Calculated properties

| compound | space group | system | measured | functional | remark | result |
|---|---|---|---|---|---|---|
| O6 Sn1 Sr2 Zr1 | I4/m | - | - | r²SCAN | - | mean atomic volume 13.6 A^3/atom |
| orthorhombic BeSiN2 | Pna21 | - | - | r²SCAN | - | harmonic mean of the directional hole effective masses 0.818 mₑ |
| Co1 Zn1 | P-6m2 | - | - | GGA-PBE | - | N(E) within ~0.2 eV of EF 1.095 states/eV per atom; mean magnitude of the group velocity on the Fermi surface 2.695 10⁵ m/s; spin polarisation in the vicinity of the Fermi level -62.66 %; largest local spin magnetic moment μ_spin 1.403 μ_B |
| Y2Ga2AlInN6 | P1 | - | - | GGA-PBE | - | mean atomic volume 14.1 A^3/atom |
| beta1-trinickel silicide | - | - | formation enthalpy = -149 kJ/mol (298 K) | LDA | - | formation energy from the elements -0.51 eV per atom |
| As2 Mg1 O5 | Cmcm | - | - | GGA-PBEsol | - | formation energy from the elements -1.53 eV per atom |
| GeSi5 | P3m1 | +0.75% biaxial strain in the (0001) plane | - | MS2 | - | elastic strain energy 1.655 meV/atom; mean in-plane normal stress in the tension-positive convention 1.702 GPa |
| Bi1 Ca1 Re1 Sb1 | I4/mmm | - | - | WC | - | N(E) within ~0.2 eV of EF 0.701 states/eV per atom |
| O9 Re1 Te1 W1 | P3m1 | - | - | GGA-PBEsol | - | cell length a 5.357 Å; lattice parameter c 6.560 Å; mass density 6.535 g/cm³; mean nearest-neighbour distance 1.885 Å |
| 3R-molybdenum(IV) selenide | - | -1.5% biaxial strain in the (0001) plane | MoSe2 (phase not stated): hole mass = 0.75 m_e (monolayer, spin-resolved, heavier of two spin-split valence bands) | rev-vdW-DF2 | - | harmonic mean of the directional hole effective masses 1.065 mₑ; elastic strain energy 6.201 meV/atom; mean in-plane normal stress in the tension-positive convention -3.203 GPa |
| Al2 Ga1 Lu1 O6 | C2/m | - | - | GGA-PBEsol | - | mean distance between the lutetium site and the 4 closest atoms 2.191 Å |
| Mo2 S6 W1 | Cm | +0.75% uniaxial strain along [010] | - | GFN1-xTB (tight binding) | - | mean atomic volume 17.4 A^3/atom |
| HfC (hafnium monocarbide) | Fm-3m | on the lattice of TaC | - | r²SCAN | - | N(E) within ~0.2 eV of EF 0.128 states/eV per atom |
| Pt5CoSi2Ge | Pm | +2% biaxial strain in the (001) plane | - | GGA-PBEsol | - | cell length a 6.442 Å; lattice constant b 3.670 Å; lattice parameter c 6.280 Å; mass density 15.02 g/cm³; mean nearest-neighbour distance 2.389 Å; shortest bond length from Co to its first coordination sphere 2.317 Å |
| Ge1 N4 Si1 Zn2 | P2_1 | -1.5% biaxial strain in the (001) plane | - | GGA-PBEsol | - | elastic strain energy 5.975 meV/atom; mean in-plane normal stress in the tension-positive convention -5.803 GPa |
| Ge1 Si7 Ta1 W3 | Cm | +4.5% uniaxial strain along [010] | - | r²SCAN | doubtful: the average over energy may be far from the value at the Fermi level itself, and can even change the other way | N(E) within ~0.4 eV of EF 0.188 states/eV per atom |
| wolframite nickel(II) tungstate | - | -3.6% uniaxial strain along [001] | - | r²SCAN | - | me* 1.19 mₑ |
| C2 Co3 Mg2 Ni3 | P-4m2 | - | - | GGA-PBEsol | - | N(E) within ~0.2 eV of EF 0.594 states/eV per atom |
| HfZr2TiO8 | P-42m | +0.75% biaxial strain in the (001) plane | - | GGA-PBE | doubtful | me* 2.01 mₑ |
| Al3 In1 O6 | Pm | - | - | MACE-MPA-0 (machine-learned potential) | without LO-TO splitting | highest optical phonon frequency at Γ 904 cm^-1 |
| In4Sb3P | P-43m | - | - | GGA-PBE | - | cell length a 6.464 Å; mass density 5.260 g/cm³; mean nearest-neighbour distance 2.727 Å |
| cubic germanium monotelluride | Fm-3m | - | volume = 26.81 Å³/atom (diffraction) | GGA-PBE | - | mean atomic volume 27.4 A^3/atom |
| Co3 Mn3 N2 Ni2 | Pmmm | - | - | GGA-PBEsol | - | N(E) within ~0.2 eV of EF 0.954 states/eV per atom; spin polarisation in the vicinity of the Fermi level -15.77 %; largest local spin magnetic moment μ_spin 2.120 μ_B; energy relative to the P-4m2 ordering -5.499 meV/atom |
| Mg4 S1 Se1 Te2 | P3m1 | - | - | GGA-PBE | - | lowest Γ-point phonon frequency excluding acoustic modes (imaginary reported as negative) 31.67 cm^-1; average ε∞ 5.040; isotropically averaged refractive index n(λ → ∞) 2.245 |